{"formula": "MgPb2Se3", "sg": "P-3m1", "case": "+2.4% equibiaxial strain in (0001), other strain components zero", "xc": "DFT-PBEsol", "conduction-band effective mass [m_e]": 0.13}
{"formula": "pyrochlore Lu2Sn2O7", "xc": "DFT (LDA)", "computed E_gap [eV]": 2.75}
{"formula": "MgZn2Se2Te", "sg": "Imm2", "xc": "DFT-r2SCAN", "computed direct band gap [eV]": 1.762}
{"formula": "AgGaSe2", "sg": "Pmn21", "case": "keeping the InGaSe2 lattice", "xc": "DFT-PBEsol", "average nearest-neighbour interatomic distance [angstrom]": 2.468, "average Ag-site bond length (4 nearest neighbors) [angstrom]": 2.665}
{"formula": "LaNiCu2", "sg": "R3m", "xc": "DFT-PBEsol", "V/N [A^3/atom]": 17.4}
{"formula": "NaLiS", "sg": "F-43m", "xc": "DFT-PBEsol", "isotropic Poisson ratio (VRH)": 0.327, "isotropic aggregate VP [km s⁻¹]": 5.448, "isotropic aggregate VS [km s⁻¹]": 2.760, "Debye temperature from elastic constants [K]": 342.8}
{"formula": "CaSnO3", "sg": "Imma", "xc": "DFT-r2SCAN", "V/N [A^3/atom]": 12.5, "experiment": "CaSnO3 (Pm-3m): volume = 10.97 Å³/atom (diffraction)"}
{"formula": "Mg2VAs3", "sg": "Cmc21", "xc": "DFT-HSE06", "computed E_gap [eV]": 0.65}
{"formula": "Cs3FCl2", "sg": "P-3m1", "xc": "DFT-PBEsol", "elastic constant C33 [GPa]": 25.90, "elastic constant C44 [GPa]": 12.34, "isotropic Poisson ratio (VRH)": 0.317, "isotropic aggregate VP [km s⁻¹]": 2.655, "isotropic aggregate VS [km s⁻¹]": 1.375, "Debye temperature from elastic constants [K]": 139.6}
{"formula": "Cd2Ge2AsP3", "sg": "C2", "case": "ε_[100] = +2%, uniaxial", "xc": "DFT-HSE06", "computed E_gap [eV]": 1.30}
{"formula": "GaAl2NAs2", "sg": "Cm", "xc": "HSE12", "computed E_gap [eV]": 0.00}
{"formula": "Sc2RuIn", "sg": "P4/mmm", "case": "at 4.5 GPa", "xc": "DFT-r2SCAN", "a-axis length [angstrom]": 3.268, "c-axis length [angstrom]": 6.951, "crystallographic density Dx [g/cc]": 6.840, "average nearest-neighbour interatomic distance [angstrom]": 2.824, "shortest bond length from Ru to its first coordination sphere [angstrom]": 2.749, "largest Ru–ligand distance in the first coordination shell [angstrom]": 2.749, "experiment": "Sc2RuIn (P4/mmm) at ambient pressure: a = 3.303, c = 7.052 Å (293 K, diffraction)"}